According to PET-MAD-S 1.6 (machine-learned potential), CsKLi2Se2 in #99 (remark: without LO-TO splitting) has a highest phonon wavenumber at q = 0 (without LO–TO splitting) of 354 cm-1.
At the BEEF-vdW level, 3R-NbSe2 in R3m (+0.5% biaxial strain in the (0001) plane) (remark: without LO-TO splitting) shows a highest phonon wavenumber at q = 0 (without LO–TO splitting) of 270 cm-1.
At the PBEsol level, Mg3Hg3S4Se2 in #99 shows a bulk modulus B0 of 74 GPa.
At the LDA level, Y2Ru3Cu in #166 shows a calculated E_gap of 0.00 eV.
At the rigid-ion Morse (force field) level, titanite-type CaGe2O5 in #15 ((001) in-plane biaxial strain of +1%) shows a strain energy of 1.771 meV/atom and an average in-plane stress (tensile positive) of 2.361 GPa.
According to r2SCAN+rVV10, NaNCO in R3m (at 5 GPa) has a V/N of 11.9 Å3/atom. Experimentally, NaNCO (R3m) at ambient pressure has a volume of 13.93 Å³/atom (diffraction).
At the PBEsol level, RuCo2Ni2 in #166 (remark: without LO-TO splitting) shows a highest phonon wavenumber at q = 0 (without LO–TO splitting) of 294 cm-1.
At the vdW-DF-cx level, Ca2MgS3 in Cc shows a V/N of 28.1 Å3/atom.